DFT results

r2SCAN predicts that petedunnite (ZnCaSi2O6) (#15) has a volume of 11 Å³/atom. As measured, it has a volume of 11.10 Å³/atom (298 K, diffraction).